Calculated properties

K3O4V (I-42m), (001) biaxial strain, ε = -2% / PET-OMat-S (machine-learned potential) / volume 20.7 Å³ per atom; vs observed: unstrained K3O4V (I-42m): volume 17.82 Å³/atom (diffraction)
BiKSSe (R3m) / HSE / theoretical band gap 1.93 eV